1. Rb2TiCl4Br2 (space group I4/mmm), +0.8% biaxial strain in the (001) plane: DFT (r2SCAN) computed Eg 2.03 eV
2. stannite-type Cu2HgGeTe4: DFT (r2SCAN) cell volume per atom 28.7 A^3/atom
3. LaAgCuIn3 (space group P-6m2): DFT-PBEsol C33 139.6 GPa, C44 40.03 GPa, Drude plasma energy ħω_p averaged over directions 4.448 eV, ħω_p,ab 4.516 eV, intraband plasma frequency ωp (E ∥ c) 4.308 eV, ⟨ρλ⟩ (orientational average) 17.56 10⁻¹⁶ Ω m²
4. Co2PtNiAlSi (space group I212121), -0.5% biaxial strain in the (100) plane: LAK computed Eg 0.00 eV
5. In2GeTe (space group I-42d, tetragonal), -0.8% equibiaxial strain in (001): DFT (r2SCAN) strain energy 0.798 meV/atom, mean in-plane normal stress in the tension-positive convention -0.494 GPa
6. barium niobium oxide (BaNb2O6) (space group C2/m, monoclinic), -0.8% [001] uniaxial strain: hybrid DFT (HSE06) computed Eg 5.06 eV [expt.: unstrained BaNb2O6 (C2221): band gap = 3.84 eV (powder, diffuse reflectance)]
7. W3V (space group Fm-3m): DFT (r2SCAN) electronic density of states near the Fermi level (within about 0.2 eV) 0.393 states/eV per atom, average electron speed at the Fermi level 7.507 10⁵ m/s, Drude plasma energy ħω_p averaged over directions 6.883 eV, ⟨ρλ⟩ (orientational average) 9.274 10⁻¹⁶ Ω m²
8. cubic pyrochlore Ca2Ta2O7, -4.5% uniaxial deformation along [111], cell otherwise fixed: PET-OMat-S (machine-learned potential) strain energy 25.70 meV/atom, uniaxial tensile stress (negative in compression) -14.20 GPa
9. tin zinc nitride (Sn2ZnN) (space group P6_3/mmc, hexagonal): hybrid DFT (HSE06) (remark: doubtful) electronic density of states near the Fermi level (within about 0.2 eV) 0.321 states/eV per atom
10. Ga2Se2Te (space group R-3m, rhombohedral), lattice fixed to that of Sb2Se2Te: rVV10 lowest optical-branch frequency at the BZ center (negative for an imaginary mode) -87.67 cm⁻¹
11. Ti3Ir2NiAl3 intermetallic (space group P-62m, hexagonal): hybrid DFT (HSE06) computed Eg 0.00 eV
12. ordered Mg0.75Zn0.25O (space group P3m1, trigonal), -2% [0001] uniaxial strain: DFT (r2SCAN) strain energy 2.508 meV/atom, uniaxial tensile stress (negative in compression) -3.244 GPa
13. K2TeSOF4 (space group Cm), on the lattice of Rb2TeSOF4: hybrid DFT (HSE06) computed direct gap Eg,dir 3.397 eV
14. hexagonal GaN, +1.2% [1-100] uniaxial strain: PBEsol+D3 computed direct gap Eg,dir 1.882 eV [expt.: unstrained GaN (wurtzite, P63mc): band gap = 3.4 eV (at Γ)]
15. WPd4 intermetallic (space group I4/m, tetragonal): hybrid DFT (HSE06) (remark: without LO-TO splitting) highest Γ-point phonon frequency 228 cm⁻¹
16. calcium niobium oxide (Ca2Nb2O7) (space group C2/m, monoclinic): rSCAN computed Eg 4.54 eV [expt.: Ca2Nb2O7 (phase not stated): band gap = 4.3 eV (powder)]